HISS predicts that Au1 Ga1 S2 in Cc has a theoretical band-gap energy of 2.62 eV.
PBEsol+U gives the (1 0 0) surface plane of Br1 O1 Pu1 in P4/nmm (10.1 Å thin film) (remark: doubtful: it includes the strain energy of another functional's geometry) a γ_surf of 0.81 J m⁻².
DFT (PBEsol) gives Sb incorporated on the Te sublattice (site 2 of 3) in a sheet of Hf2 S3 Ta1 Te3 (site fraction 1/9) an electronic density of states near the Fermi level (within about 0.4 eV) of 0.388 states/eV per atom.
DD-RSH-CAM gives Ca5 O6 Sr1 in C2/m a theoretical largest eigenvalue gap in the neighborhood of the Fermi level of 6.996 eV and a theoretical occupied-unoccupied gap of 6.996 eV.
r²SCAN+SOC gives the (001) surface of BaMg2Au in Cmcm (12.6 Å film) an electronic density of states near the Fermi level (within about 0.2 eV) of 0.577 states/eV per atom.
r²SCAN+D3(BJ) gives Al1 Br6 Ga1 Pb1 in R3 a cell volume per atom of 33.5 Å3/atom.
Measurements on LuSe (Fm-3m) find a volume of 21.67 Å³/atom (diffraction). vdW-DF-cx predicts that rock-salt LuSe in Fm-3m has a cell volume per atom of 21.9 Å3/atom.
HSE06 hybrid DFT predicts that a neutral Cu interstitial in CaCu2Al in R-3m (32-atom cell) has an electronic density of states near the Fermi level (within about 0.4 eV) of 0.347 states/eV per atom.
PET-OMat-S (machine-learned potential) predicts that the (11-20) surface of In4AlAs3Sb2 in R3m (8.7 Å film) has a γ_surf of 0.36 J m⁻².
TASK predicts that the (0 1 0) surface plane of laurionite-type BaHOCl (7.1 Å thin film) has a VBM depth below vacuum of 5.62 eV.
HSEsol gives Pt incorporated on the Si sublattice in B20 RuSi (site fraction 1/16) a theoretical occupied-unoccupied gap of 0.187 eV.
HSE06 hybrid DFT predicts that a neutral Se monovacancy (site 3 of 3) in Pb3 S1 Se3 Sn1 in Pmm2 (pure-element reservoirs, 32-atom supercell) (remark: doubtful) has an E_form of 1.96 eV.
AM05 gives Ge1 Mg4 N8 Si1 Ti2 in Pm (remark: doubtful: it includes the strain energy of another functional's geometry) a mixing energy relative to Mg₂TiSiN₄ and Mg₂TiGeN₄ in the Pmn21 structure of 2.210 meV atom⁻¹.
r²SCAN0 gives N incorporated on the O sublattice in Ba1 H4 O4 P2 in Ccce (site fraction 1/16) (remark: doubtful) a theoretical largest eigenvalue gap in the neighborhood of the Fermi level of 3.928 eV.
r2SCAN meta-GGA predicts that Pt incorporated on the Ir sublattice in Ga1 Ir3 La2 in R3̄m (site fraction 1/12) has an a-axis lattice constant of 5.708 Å, a lattice parameter c of 12.27 Å, an average bond length at the dopant site (12 nearest neighbors) of 2.996 Å and a ΔV/V (per-atom volumes) of 0.349 %.
vdW-DF-cx gives In1 Lu1 Pd6 Sc3 Y1 in Imm2 an electronic density of states near the Fermi level (within about 0.4 eV) of 0.604 states/eV per atom.
DFT (PBEsol) predicts that Sn substituting for V in FeVO4 in I-4m2 (1 in 4) has an a-axis lattice constant of 5.783 Å, a lattice parameter c of 8.323 Å, an average bond length at the dopant site (4 nearest neighbors) of 1.944 Å and a ΔV/V (per-atom volumes) of 2.598 %.
r2SCAN meta-GGA gives Mg incorporated on the Zr sublattice (site 1 of 4) in Te6 Zr5 in P3̄m1 (site fraction 1/15) an a-axis lattice constant of 12.00 Å, a lattice parameter c of 7.012 Å, an average bond length at the dopant site (6 nearest neighbors) of 2.981 Å and a ΔV/V (per-atom volumes) of 1.064 %.
r2SCAN meta-GGA predicts that Nb1 Ni8 in I4/mmm has a total magnetic moment per atom of 0.28 μ_B/atom.
HSE06 hybrid DFT gives the (110) surface of TaMn4Al3 in P4/mmm (4.2 Å film) (remark: doubtful) an electronic density of states near the Fermi level (within about 0.2 eV) of 0.368 states/eV per atom and an electron spin polarization in an energy window around EF of -44.71 %.
DFT (PBEsol) gives Eu2 S4 Si1 in P2₁/m a theoretical occupied-unoccupied gap of 0.000 eV.
r2SCAN meta-GGA gives the (112̄0) surface plane of Ge1 Se1 Sn1 Te1 in R3m (6.3 Å thin film) a CBM depth below vacuum of 4.19 eV.
r2SCAN meta-GGA gives the (100) surface of Ba2CaS3 in Immm (8.6 Å film) a VBM depth below vacuum of 4.14 eV.
r2SCAN meta-GGA predicts that a neutral Pt-on-Pd antisite in PtPdF5 in C2/c (28-atom cell) has a mean outward NN displacement Δr around the defect of -0.037 Å and a max. displacement of host atoms of 0.477 Å.